Simulation summary

Cs2NaTaSe4 in I-42m was studied in r²SCAN, where its average volume per atom equals 36 A^3/atom.
Within PET-OMAD-S (machine-learned potential), Li₂S₄SiZn in No. 82 is found to have an average volume per atom of 19 A^3/atom.
Within BEEF-vdW, Ag₂HgS₃SeSn in No. 8 (-2% strain applied along the [010] axis) is found to have an average volume per atom of 27 A^3/atom.
Within vdW-DF3-opt2, NiCu3Al2 in Cmmm is found to have an average volume per atom of 12 A^3/atom.
FeO₃Pb in No. 221 was studied in MACE-MPA-0 (machine-learned potential), where its average volume per atom equals 12 A^3/atom.
Within HSE06, OZn (under biaxial strain of -3% in the (10-10) plane) is found to have an average volume per atom of 12 A^3/atom. When unstrained OZn (P63mc) is measured, the volume is 11.90 Å³/atom (293 K, diffraction).
Within PET-OMAD-S (machine-learned potential), AgAl₄LaMg in No. 123 is found to have an average volume per atom of 21 A^3/atom.
Within r²SCAN, Dy₂O₂Se in No. 164 is found to have an average volume per atom of 17 A^3/atom.
Within BEEF-vdW, SnHf2S2Se4 in C2 is found to have an average volume per atom of 27 A^3/atom.
3R-S₂W (under biaxial strain of +4.5% in the (0001) plane) was studied in GFN1-xTB (tight binding) (remark: doubtful: it relaxed to a cell whose proportions differ from the given one's by over 8%), where its average volume per atom equals 18 A^3/atom. In the lab, unstrained S2W (R3m) shows a volume of 17.74 Å³/atom (diffraction).
Within r²SCAN, S₂SnTe₂Ti in No. 5 is found to have an average volume per atom of 36 A^3/atom.
Within rVV10, In2S3 in Cm is found to have an average volume per atom of 24 A^3/atom. Measurements on In2S3 (R-3c) find a volume of 21.83 Å³/atom (diffraction).